Within r²SCANh, CsReO4 (space group I41/a) is found to have a static permittivity of 5.
Within r²SCANh, TiPoO4 (space group C2/c) is found to have a static permittivity of 114.
Within r²SCAN, with HSE06's ε∞, gadolinium oxide (space group Pnma) is found to have a static permittivity of 23. As measured, Gd2O3 (Ia-3) has a static permittivity of 13.6 (polycrystal, 298 K).
Within HSEsol, wurtzite ZnTe (space group P63mc) is found to have a static permittivity of 10. As measured, ZnTe (zincblende, F-43m) has a static permittivity of 10.4.
ScHf₂TaO₈ (space group Immm) was studied in PBE0, where its static permittivity equals 29.
Within HSEsol, galena (PbS) (space group Fm-3m) is found to have a static permittivity of 218. Experiment gives it a static permittivity of 170 (rock salt, low-frequency).
BaTaO2N (space group Pmc21) was studied in r²SCANh, where its static permittivity equals 32. In experiments on BaTaO2N (alloy, Pm-3m), the static permittivity is 220 (film, low-frequency dielectric measurement).
Within r²SCANh, LiGa₂PS₂ (space group Cmc2₁) is found to have a static permittivity of 8.